HSE06 run on ilmenite-type CaSnO₃, Na_Ca center, 1 out of 8 (remark: doubtful: it includes the strain energy of another functional's geometry) finished: ΔE_sub = 5.86 eV
HSE06 run on YPt2GaGe (P4/nmm), (100) surface, 4.1 Å film finished: workfunction = 3.78 eV
r2SCAN run on MnCo2Sn (Fm-3m), Ti substituting for Co, 1 in 16 finished: lattice parameter a = 5.994 Å, mean distance between the dopant and its 8 nearest neighbours = 2.693 Å, ΔV_atom/V_atom = 2.208 %
optB88-vdW run on SnPtGe(110) slab (F-43m, No. 216), film thickness 8.8 Å finished: surface energy per unit area = 0.69 J m-2
PBEsol run on LaZn2GaAl, (100) film, about 10 Å thick ({100} on the underlying tetragonal axes), with Sn for the outermost Al finished: workfunction = 3.95 eV
PBEsol run on BaTlO₆I (P312, No. 149), F_O center, 1 out of 18 finished: net magnetic moment of the simulation cell (spin only) = 1 Bohr magnetons, largest atomic spin magnetic moment = 0.202 Bohr magnetons
PBEsol run on Sr2Cu2CoO2S2 (I4/mmm), (100) surface, 3.8 Å film finished: surface energy per unit area = 0.80 J m-2
HSE06 run on Mg₅In₂Sn₂(001) slab (C2/m, No. 12), film thickness 12.4 Å finished: mean density of states in a window of roughly ±0.2 eV centred on E_F = 0.336 states/eV per atom
MACE-MPA-0 (machine-learned potential) run on TiPd4Al3 (R-3m), (11-20) surface, 8.7 Å film finished: surface energy per unit area = 1.21 J m-2
optB86b-vdW run on IrRuRh4Ni2Al8 (Imm2) finished: mean density of states in a window of roughly ±0.4 eV centred on E_F = 0.378 states/eV per atom
PBEsol run on CdGeO₃ perovskite (Pnma, No. 62) finished: mean atomic volume = 10.3 Å^3/atom [experiment: CdGeO3 (C2/c): volume 13.41 Å³/atom (diffraction)]
r2SCAN run on BaSrGe₃ (C2/c, No. 15), Al_Ge center (site 2 of 3), 1 out of 18 finished: lattice parameter a = 4.971 Å, b lattice parameter = 26.96 Å, c-axis lattice parameter = 4.226 Å, mean distance between the dopant and its 3 nearest neighbours = 2.498 Å, ΔV_atom/V_atom = -1.167 %